Simulation summary

Crystal; Symmetry; Case; Functional; Result; experiment
silver sesquioxide; Fdd2; -; DFT-HSE06; "lattice parameter a 10.43 Å; cell length b 12.74 Å; lattice parameter c 3.819 Å; mass density 6.901 g/cm³; mean distance to the closest neighbouring atom 1.958 Å; smallest first-neighbour distance of silver 1.935 Å"; a = 10.49, b = 12.869, c = 3.664 Å (diffraction, on the paper's own axes), density 7.084 g/cm³
Cd3Ga3Bi3SeS2; Cm; -; DFT-r2SCAN; "lattice parameter a 7.563 Å; cell length b 13.10 Å; lattice parameter c 7.509 Å; mass density 6.237 g/cm³; mean distance to the closest neighbouring atom 2.523 Å; angle β between the conventional lattice vectors a and c 109.6 °"; -
Mg2LaY3; P4/mmm; -; DFT-r2SCAN; "lattice parameter a 3.784 Å; lattice parameter c 12.73 Å; mass density 4.138 g/cm³; mean distance to the closest neighbouring atom 3.356 Å; mean bond length at the La site for 12-fold coordination 3.719 Å; mean bond length at the Y site for 12-fold coordination 3.543 Å"; -
In4Ga2As3Sb3; P3m1; uniaxially strained by +1% along [1-100]; DFT-r2SCAN; "lattice parameter a 4.413 Å; lattice parameter c 21.53 Å; mass density 5.474 g/cm³; mean distance to the closest neighbouring atom 2.643 Å; smallest first-neighbour distance of arsenic 2.469 Å; maximum first-shell bond length around arsenic 2.685 Å"; -
In2Al5P3As4; R3m; -; DFT-r2SCAN; "lattice parameter a 4.040 Å; lattice parameter c 69.32 Å; mass density 3.849 g/cm³; mean distance to the closest neighbouring atom 2.444 Å; smallest first-neighbour distance of aluminum 2.357 Å; maximum first-shell bond length around aluminum 2.470 Å"; -
BaAg2TiF8; P2/m; ε_biax = +1.5% in the (100) plane; DFT-r2SCAN; "lattice parameter a 4.469 Å; cell length b 7.722 Å; lattice parameter c 5.591 Å; mass density 4.782 g/cm³; mean distance to the closest neighbouring atom 2.109 Å; smallest first-neighbour distance of barium 2.603 Å"; -
OsRuFe2P8; C2/m; uniaxially strained by -1% along [001]; DFT-HSE06; "lattice parameter a 9.935 Å; cell length b 5.616 Å; lattice parameter c 7.530 Å; mass density 6.751 g/cm³; mean distance to the closest neighbouring atom 2.240 Å; smallest first-neighbour distance of iron 2.241 Å"; -
CrGaV2O8; C2/m; -; DFT-HSE06; "lattice parameter a 8.243 Å; cell length b 5.543 Å; lattice parameter c 6.062 Å; mass density 4.216 g/cm³; mean distance to the closest neighbouring atom 1.737 Å; angle β between the conventional lattice vectors a and c 90.02 °"; -
W3S5Te; Cm; -; rVV10; "lattice parameter a 5.661 Å; cell length b 9.801 Å; lattice parameter c 6.771 Å; mass density 7.706 g/cm³; mean distance to the closest neighbouring atom 2.475 Å; angle β between the conventional lattice vectors a and c 105.6 °"; -
Rb2Li2ZrTe4; C222; -; DFT-r2SCAN; "lattice parameter a 6.675 Å; cell length b 14.78 Å; lattice parameter c 6.658 Å; mass density 3.975 g/cm³; mean distance to the closest neighbouring atom 3.017 Å; mean bond length at the Rb site for 18-fold coordination 4.272 Å"; -
RbKMgH4; I4mm; under an applied pressure of 10 GPa; DFT-r2SCAN; "lattice parameter a 3.754 Å; lattice parameter c 12.68 Å; mass density 2.841 g/cm³; mean distance to the closest neighbouring atom 2.072 Å; smallest first-neighbour distance of rubidium 2.520 Å; maximum first-shell bond length around rubidium 2.718 Å"; -
LaZrGe; Fmmm; -; DFT-r2SCAN; "lattice parameter a 6.064 Å; cell length b 6.065 Å; lattice parameter c 16.65 Å; mass density 6.569 g/cm³; mean distance to the closest neighbouring atom 3.007 Å; mean bond length at the Zr site for 8-fold coordination 2.973 Å"; -